DFT results

β-tungsten monocarbide, (110) biaxial strain, ε = -0.5% / DFT (PBE) (remark: without LO-TO splitting) / top optical phonon 428 cm-1
ordered GaTe0.25Se0.5S0.25 (R3m, no. 160) / DFT (LDA) (remark: without LO-TO splitting) / top optical phonon 322 cm-1
ordered W0.5Mo0.5N (Pmm2, no. 25), +1.5% strain applied along the [010] axis / DFT (r2SCAN) (remark: without LO-TO splitting) / top optical phonon 588 cm-1
ordered Hf0.75Zr0.25O2 (P-42m, no. 111), (001) biaxial strain, ε = -2.4% / DFT (PBEsol) (remark: without LO-TO splitting) / top optical phonon 759 cm-1
α-quartz germanium(IV) oxide (P3221, no. 154) / DFT (PBEsol) (remark: without LO-TO splitting) / top optical phonon 903 cm-1; vs lab value: highest zone-centre phonon = 960 cm⁻¹ (Raman)
cubic scandium(III) nitride, +2.25% [110]/[001] shear strain / DFT (PBEsol) (remark: without LO-TO splitting) / top optical phonon 309 cm-1; vs lab value: ScN (Fm-3m): highest zone-centre phonon = 340.7 cm⁻¹ (film, spectroscopic ellipsometry)
hafnium molybdenum sulfide (HfMoS4) (P-6m2, no. 187) / PBE+D3(BJ) (remark: without LO-TO splitting) / top optical phonon 428 cm-1
ordered Cd0.5Zn0.5S (P-4m2, no. 115), uniaxial [100] strain of -4.5%, laterally clamped / Stillinger-Weber (force field) (remark: without LO-TO splitting) / top optical phonon 474 cm-1
BiSb (R3m), +3% uniaxial strain along [0001] / MACE-MPA-0 (machine-learned potential) (remark: doubtful: it relaxed to a cell whose proportions differ from the given one's by over 8%; without LO-TO splitting) / top optical phonon 139 cm-1
CsCl-type AuLi (Pm-3m, no. 221) / DFT (r2SCAN) (remark: without LO-TO splitting) / top optical phonon 330 cm-1
HfZrS4 (P-3m1), -1.6% uniaxial strain along [1-100] / PBE+D3(BJ) (remark: without LO-TO splitting) / top optical phonon 351 cm-1
gamma-TiAl (P4/mmm), on the lattice of TiGa / PET-OMAD-S (machine-learned potential) (remark: without LO-TO splitting) / top optical phonon 339 cm-1
NaI (Fm-3m), -4.5% uniaxial strain along [111] / MACE-MPA-0 (machine-learned potential) (remark: without LO-TO splitting) / top optical phonon 105 cm-1; vs lab value: NaI (Fm-3m): highest zone-centre phonon = 115 cm⁻¹ (film, far-infrared transmission)
Lu2CoZn4Pb4 (Pmm2) / SevenNet-l3i5 (machine-learned potential) (remark: without LO-TO splitting) / top optical phonon 219 cm-1
cadmium cobalt oxide (CdCo3O4) (P3m1, no. 156) / PET-OMat-S (machine-learned potential) (remark: not the ground state; without LO-TO splitting) / top optical phonon 535 cm-1
TiSi (titanium monosilicide) (Cmmm, no. 65), -0.8% strain applied along the [001] axis / DFT (LDA) (remark: without LO-TO splitting) / top optical phonon 376 cm-1
TaVO4 (P21/c) / MACE-MPA-0 (machine-learned potential) (remark: without LO-TO splitting) / top optical phonon 824 cm-1
magnesium iridium silicide (MgIr2Si) (Fm-3m, no. 225) / DFT (r2SCAN) (remark: without LO-TO splitting) / top optical phonon 382 cm-1
ordered CdGe0.5Si0.5O3 (R3, no. 146), uniaxial [0001] strain of +2.4%, laterally clamped / DFT (PBEsol) (remark: without LO-TO splitting) / top optical phonon 698 cm-1
wurtzite indium mononitride, (0001) biaxial strain, ε = +2% / PBE+D3 (remark: without LO-TO splitting) / top optical phonon 525 cm-1; vs lab value: InN (F-43m): highest zone-centre phonon = 457 cm⁻¹ (film, Raman scattering)
C3Ge2Mo (P63mc, no. 186) / PET-OMat-S (machine-learned potential) (remark: without LO-TO splitting) / top optical phonon 673 cm-1
hafnium tungsten oxide (HfWO4) (I-4m2, no. 119) / PET-OMat-S (machine-learned potential) (remark: doubtful: it relaxed to a cell whose proportions differ from the given one's by over 8%; without LO-TO splitting) / top optical phonon 597 cm-1
cubic ZrO2 (Fm-3m), at 4 GPa / PET-OMAD-S (machine-learned potential) (remark: without LO-TO splitting) / top optical phonon 575 cm-1; vs lab value: ZrO2 (monoclinic, P21/c) at ambient pressure: highest zone-centre phonon = 757 cm⁻¹ (highest Raman-active mode, Raman spectroscopy)
ordered K0.5Rb0.5SnI3 (P4/mmm, no. 123) / PET-OMat-S (machine-learned potential) (remark: without LO-TO splitting) / top optical phonon 111 cm-1